Simulation summary

ordered Sn0.1Ge0.3Si0.6 in I-4m2, No. 119
functional: optB88-vdW
volume: 22.9 Å³/atom

zinc blende Si0.5Ge0.5 in F-43m, No. 216, external pressure of 1.5 GPa
functional: PBEsol on HSE06 bands with spin–orbit coupling
electron mobility at 300 K (mean over directions): 950.4 cm²/(V s)
hole mobility at 300 K (mean over directions): 1453 cm²/(V s)

Na2LiTlI4 in Cmmm, +0.5% biaxial strain in the (010) plane
functional: GGA-PBEsol
lowest optical phonon at the zone centre (negative if imaginary): 31.41 cm⁻¹
mean electronic relative permittivity: 4.407
long-wavelength refractive index (mean over directions): 2.099

ordered Sn0.5Ge0.5O in P4mm, No. 99, -4.5% (001) biaxial strain, out-of-plane dimension fixed
functional: r²SCAN+rVV10
remark: without LO-TO splitting
highest zone-center phonon: 588 cm-1

BaCuGa in P-6m2, No. 187
functional: HSE06
lowest optical phonon at the zone centre (negative if imaginary): 89.75 cm⁻¹

cesium hexafluorohafnate in P-3m1, No. 164
functional: GGA-PBEsol
remark: without LO-TO splitting
highest zone-center phonon: 571 cm-1

Ba2PdO4 in Cmmm
functional: HSE06
lattice constant a: 7.976 Å
lattice constant b: 9.985 Å
lattice constant c: 3.360 Å
density: 5.524 g/cm³
mean distance to the nearest neighbour: 2.219 Å
mean distance from Ba to its 6 nearest neighbours: 2.633 Å

Au4V in I4/mmm, No. 139, +3% (001) biaxial strain
functional: HSE06
density of states within about 0.2 eV of the Fermi level: 0.438 states/eV per atom
energy relative to the unstrained cell: 9.667 meV/atom
mean in-plane stress, positive in tension: 3.066 GPa

C4GeHfTi2 in P3m1, No. 156
functional: TASK
electron effective mass: 0.54 m_e

Mo3S3Se2Te in Cm, No. 8, +1.5% (001) biaxial strain, out-of-plane dimension fixed
functional: MACE-MPA-0+D3(BJ) (machine-learned potential)
lowest optical phonon at the zone centre (negative if imaginary): 89.83 cm⁻¹

CsCo2P2 in I4/mmm, +0.8% uniaxial strain along [001]
functional: revTPSS
density of states within about 0.2 eV of the Fermi level: 0.465 states/eV per atom

ordered Mg0.5Zn0.5Sr in Fm-3m, No. 225
functional: HSE06
elastic constant C44: 17.44 GPa
Poisson's ratio (Hill average): 0.230
longitudinal speed of sound in a polycrystal: 3.471 km/s
transverse speed of sound in a polycrystal: 2.055 km/s
elastic Debye temperature: 209.1 K

Co5FeTe6 in R-3, No. 148
functional: GGA-PBEsol
formation energy: -0.09 eV/atom

BeAg2PbSe4 in I-4
functional: PET-OMat-S (machine-learned potential)
bulk modulus: 48 GPa

LuMgNO in P4/mmm, No. 123, +3% (110) biaxial strain
functional: r²SCAN50
calculated smallest direct gap: 5.050 eV

GaGe2In2S6Sc in C2, No. 5
functional: GGA-PBEsol
calculated band gap: 0.00 eV

AgNi2AlO4 in I-42m
functional: PET-OMat-S (machine-learned potential)
remark: doubtful: the cell is unstable against strain in DFT
elastic constant C11: 118.4 GPa
elastic constant C12: 187.0 GPa
elastic constant C13: 104.3 GPa
elastic constant C33: 102.1 GPa
elastic constant C44: 40.94 GPa

ordered Mg0.5Zn0.25Hg0.25S in P-42m, No. 111
functional: GGA-PBEsol
formation energy: -0.96 eV/atom

fcc lead
functional: MEAM (force field)
volume: 30.3 Å³/atom
experiment: volume = 30.32 Å³/atom (diffraction)

Sc2RuCd2 in I4/mmm
functional: GGA-PBEsol
volume: 19.0 Å³/atom

ordered Zn0.75Hg0.25S0.5Se0.5 in C2, No. 5
functional: GGA-PBEsol
formation energy: -0.60 eV/atom

SiZn4 in Cmmm, No. 65
functional: r²SCAN+SOC
density of states within about 0.2 eV of the Fermi level: 0.278 states/eV per atom

Al2PtRh in Cmmm, No. 65
functional: SevenNet-0 (machine-learned potential)
remark: doubtful: it relaxed to a cell whose proportions differ from the given one's by over 8%
shear modulus (Hill average): 25.45 GPa
Young's modulus (Hill average): 73.12 GPa
Poisson's ratio (Hill average): 0.436
longitudinal speed of sound in a polycrystal: 4.661 km/s
transverse speed of sound in a polycrystal: 1.566 km/s
elastic Debye temperature: 219.7 K

AlMnV in I4mm, No. 107
functional: GGA-PBEsol
remark: without LO-TO splitting
highest zone-center phonon: 416 cm-1